orthorhombic GeS (Pnma), sheet, 2 layers; DFT-LDA (remark: doubtful); conduction-band effective mass 0.39 mₑ
MgZn<sub>3</sub>S<sub>4</sub> (P3m1, no. 156), neutral S vacancy (site 1 of 4), +1% biaxial strain in the (0001) plane, 32-atom supercell; GGA-PBEsol; mean radial displacement of the defect's first coordination shell (positive outward) -0.185 Å; largest displacement magnitude among host-lattice atoms 0.666 Å
Sn<sub>4</sub>GeSi<sub>3</sub> (R3m, no. 160), at a (0001) biaxial strain of +1%; r2SCAN meta-GGA; DOS within ~0.4 eV of E<sub>F</sub> 0.155 states/eV per atom
CsRbZn<sub>2</sub>Br<sub>6</sub> (P-6m2, no. 187); HSE06@PBE; calculated band gap 4.44 eV
(001)-oriented MgZnO<sub>2</sub> surface (I4<sub>1</sub>/amd, no. 141), 4.3 Å thick layer; GGA-PBEsol; calculated band gap 1.23 eV [expt.: MgZnO2 (alloy, P63mc): band gap = 4.5 eV (film)]
TaW<sub>2</sub>Mo<sub>2</sub>N<sub>5</sub> (P-6m2, no. 187), neutral N vacancy (next to 6 W), 40-atom simulation cell; GGA-PBE; DOS within ~0.4 eV of E<sub>F</sub> 0.446 states/eV per atom
Cu<sub>2</sub>As (P4/nmm, no. 129); r2SCAN meta-GGA; a-axis lattice constant 3.779 Å; unit-cell parameter c 5.881 Å; theoretical density 7.990 g/cm³; mean nearest-neighbor separation 2.460 Å; minimum interatomic distance 2.427 Å [expt.: a = 3.788, c = 5.942 Å (Cu2Sb type)]
Cd<sub>2</sub>Hg<sub>2</sub>TeSe<sub>3</sub> (P3m1, no. 156); GGA-PBEsol; theoretical density 6.841 g/cm³; mean nearest-neighbor separation 2.671 Å; a-axis lattice constant 8.791 Å; unit-cell parameter c 7.186 Å; average distance between Te and its 4 nearest neighbours 2.796 Å; average distance between Se and its 4 nearest neighbours 2.660 Å
InGaAlAs<sub>3</sub> (Pm, no. 6), Pb atom occupying an Al lattice site (site 1 of 2), 1/4 substitution; MACE-MPA-0 (machine-learned potential); substitutional energy 1.49 eV
(11-20)-oriented ilmenite-type MgSnO<sub>3</sub> surface (R-3, no. 148), 8.0 Å thick layer; rigid-ion Morse (force field); surface energy 1.92 J m-2
CdI2-type HfSe<sub>2</sub>, freestanding sheet, 4-layer; r2SCAN+rVV10; energy of cleavage 0.32 J m-2
ZrTaC<sub>2</sub> (P4/mmm, no. 123); PET-OMAD-S (machine-learned potential); polycrystalline shear modulus in the Voigt-Reuss-Hill approximation 161.7 GPa; E<sub>Hill</sub> 402.2 GPa; ΔE<sub>mix</sub> vs. Fm-3m ZrC and Fm-3m TaC -39.68 meV/atom; Poisson's ratio from the Hill-averaged bulk and shear moduli 0.244; longitudinal acoustic velocity (polycrystalline average) 6.741 km s⁻¹; polycrystalline shear wave velocity 3.923 km s⁻¹
Nb<sub>2</sub>WMoSe<sub>8</sub> (Pmm2, no. 25), neutral Nb vacancy (site 2 of 2), 24-atom host supercell, chemical potentials taken from the elemental phases; DFT-LDA (remark: doubtful: it includes the strain energy of another functional's geometry); ΔE<sub>f</sub> 4.52 eV
MgSiN2 (P3m1), (11-20) surface, 9.3 Å film; r2SCAN meta-GGA (remark: doubtful: it includes the strain energy of another functional's geometry); surface energy 0.99 J m-2
BiTe (P-3m1), Se substituting for Te (site 3 of 3), 16.7% Se; DFT-LDA; calculated energy separation between the highest filled and lowest empty states 0.114 eV
Bi2Sb2SeTe5 (Cm); GGA-PBEsol; bulk modulus 36 GPa
TaNbMoP<sub>3</sub> (R3, no. 146), S atom occupying a P lattice site, 1/12 substitution; GGA-PBEsol; substitutional energy 0.08 eV
InScO3 (C2/m), (100) surface, 17.5 Å film; vdW-DF-C09; electron affinity 4.16 eV
NbSSe (P6<sub>3</sub>mc, no. 186), freestanding sheet, 4-layer; PBE+D3(BJ); mean nearest-neighbor separation 2.508 Å; out-of-plane distance between the outermost atoms 21.75 Å; average interlayer spacing 6.168 Å
(001)-oriented WMo<sub>2</sub>Ge<sub>4</sub>Si<sub>2</sub> surface (C2/m, no. 12), 6.2 Å thick layer; GGA-PBEsol; mean nearest-neighbor separation 2.580 Å; film thickness (nucleus to nucleus) 4.259 Å; minimum interatomic distance 2.526 Å
Ag3Cu3Sn2 (Pm); PET-OMAD-S (machine-learned potential); heat of formation 0.01 eV atom⁻¹
GeSi3O8 (C2/m), F substituting for O (site 1 of 3), 6.25% F; r2SCAN meta-GGA; calculated largest gap near E<sub>F</sub> 3.257 eV; calculated energy separation between the highest filled and lowest empty states 0.000 eV
Ga<sub>2</sub>SeS (P-6m2, no. 187), Ge atom occupying a Ga lattice site (next to 1 Ga and 3 Se), 1/16 substitution; BLYP+D3 (remark: doubtful: it includes the strain energy of another functional's geometry); substitutional energy 1.62 eV
HfMoP (P-62m), (10-10) surface, 11.9 Å film; GGA-PBEsol; work function 3.98 eV
(100)-oriented TaVNbWO<sub>8</sub> surface (Imm2, no. 44), 10.0 Å thick layer; GGA-PBEsol; DOS within ~0.2 eV of E<sub>F</sub> 0.457 states/eV per atom
rock-salt HfC, Nb atom occupying a Hf lattice site, dopant: Nb, 12.5%; DFT-LDA; a-axis lattice constant 4.557 Å; avg. dopant–NN distance (6 neighbors) 2.252 Å; lattice volume change on a per-atom basis -1.365 %
AlN, neutral Al vacancy, N-rich environment, 36 atoms per supercell; revTPSS (remark: doubtful: it includes the strain energy of another functional's geometry); ΔE<sub>f</sub> 6.30 eV
K<sub>5</sub>Cl<sub>3</sub>Br<sub>2</sub> (R-3m, no. 166); PET-MAD-S 1.6+D3(BJ) (machine-learned potential); atomic volume 32.1 A^3/atom
InAlSb<sub>2</sub> (I-42d, no. 122), Te atom occupying a Sb lattice site, 1/16 substitution; SevenNet-0 (machine-learned potential); substitutional energy -0.38 eV
TaMoSe4 (Cm); PBE+D3(BJ); average interlayer spacing 6.202 Å
MgZn<sub>2</sub>O<sub>3</sub>, (010) thin film, thickness ≈ 15 Å, indexed as {110} in the underlying cubic cell, Co substituted for the outermost Zn; GGA-PBE; net magnetization 0.33 μB/atom
(001)-oriented Al<sub>4</sub>SiO<sub>8</sub> surface (C2/m, no. 12), 7.4 Å thick layer; GGA-PBEsol; electron affinity 4.14 eV